First-principles data

ordered AlSe0.5S0.5 [P3m1], P3m1-ordered, unlike-pair fraction 33% by PET-MAD-S 1.6+D3(BJ) (machine-learned potential) -> enthalpy of formation -0.93 eV atom⁻¹
SnGe2Sb2Te6 [R3m] by rev-vdW-DF2 -> DOS within ~0.4 eV of E_F 0.212 states/eV per atom
Al3As2Sb [P3m1], +4.5% shear strain between [11-20] and [1-100] by GW (G0W0 from LDA) -> theoretical band gap 0.80 eV
rhombohedral GeSe by HSEsol -> theoretical direct gap E_g,dir 0.628 eV [experimental value: GeSe (Pnma): smallest direct gap = 1.15 eV (single crystal, room-temperature absorption)]
In2CO [P3m1] by r²SCAN -> DOS within ~0.2 eV of E_F 0.184 states/eV per atom, average band velocity magnitude at E_F 4.194 10⁵ m/s
Bi3Te2Se [P3m1], -2.4% biaxial strain parallel to (0001) by HSE06@PBE (remark: doubtful: the step to a band edge, which was taken from another method's bands, may not hold here) -> theoretical band gap 0.36 eV
ordered Sc0.125Al0.875N [Cm] by GGA-PBEsol -> average volume per atom 10.9 Å³/atom
alpha-Sn [Fd-3m] by GGA-PBE -> Vickers hardness H_V from an empirical formula 3.004 GPa, v_L (polycrystal) 3.422 km/s, polycrystalline transverse sound velocity 1.928 km/s, Debye characteristic temperature from elastic data 191.9 K [experimental value: Debye temperature = 210 K (gray); Sn (I41/amd): Knoop hardness = 6.8 kgf/mm² (10 g load, mechanically polished), transverse speed of sound = 1594 m/s (293 K); Sn (phase not stated): longitudinal speed of sound = 3.32 km/s (plate (bulk) velocity)]
Pd3Fe [Fm-3m] by vdW-DF -> theoretical band gap 0.00 eV [experimental value: Pd3Fe (Pm-3m): band gap = 0 eV (a metal, no gap)]
Th2InH4 [I4/mcm] by WC+SOC -> DOS within ~0.4 eV of E_F 0.306 states/eV per atom
monoclinic NiP2, +1.6% biaxial (100) strain at constant perpendicular cell length by GGA-PBEsol -> average nearest-neighbour interatomic distance 2.212 Å, shortest P–neighbor distance in the first coordination shell 2.212 Å, maximum first-shell bond length around phosphorus 2.254 Å
Nb5Mn5Si6 [P31m] by GGA-PBE -> DOS within ~0.4 eV of E_F 0.797 states/eV per atom, spin polarisation in the vicinity of the Fermi level -6.56 %, largest local magnetic moment (spin contribution) 2.682 Bohr magnetons
MnCoTe2 [Pmma], -3% biaxial (001) strain at constant perpendicular cell length by GGA-PBEsol -> theoretical band gap 0.00 eV
Ca5Ga2As6 [Pbam] by GGA-PBEsol -> average volume per atom 23.4 Å³/atom [experimental value: volume = 23.90 Å³/atom (diffraction)]
ZrSe2 [P-3m1] by GFN1-xTB (tight binding) (remark: doubtful: it relaxed to a cell whose proportions differ from the given one's by over 8%) -> lowest zone-center optical phonon frequency (negative if imaginary) 132.1 cm-1
Pt2Si [I4/mmm], -0.5% biaxial strain parallel to (001) by PET-OMAD-S (machine-learned potential) (remark: doubtful) -> E(ε) − E(0) 0.250 meV/atom, mean biaxial stress (tension positive) -0.450 GPa
C15 TiCo2 [Fd-3m] by LDA (VWN) -> net magnetic moment μ 0.00 μB per atom
Pt3S2Se4 [P3m1], +1.5% biaxial strain parallel to (0001) by PBE+D3(BJ) -> average volume per atom 19.0 Å³/atom
TaCo7 [P4/mmm], on the lattice of MnCo7 by GGA-PBEsol -> average nearest-neighbour interatomic distance 2.388 Å, average distance from the Ta site to its 12 nearest neighbors 2.493 Å
Cs4SnPCl3 [P-6m2] by PET-MAD-S 1.6 (machine-learned potential) -> lowest zone-center optical phonon frequency (negative if imaginary) -67.50 cm-1
rhombohedral LaFeO3, non-spin-polarized by optB86b-vdW -> DOS within ~0.2 eV of E_F 1.217 states/eV per atom, energy difference E − E(FM start) 358.6 meV per Fe atom
HfZr2Ti3N6 [Cm], +3% biaxial strain parallel to (001) by optB88-vdW -> DOS within ~0.4 eV of E_F 0.415 states/eV per atom
GeSi2O6 [C222], under an applied pressure of 9 GPa by PET-OMat-S (machine-learned potential) -> average volume per atom 13.8 Å³/atom
Al [I4_1/amd] by PET-OMat-S (machine-learned potential) -> average volume per atom 19.3 Å³/atom [experimental value: Al (Fm-3m): volume = 16.60 Å³/atom (diffraction)]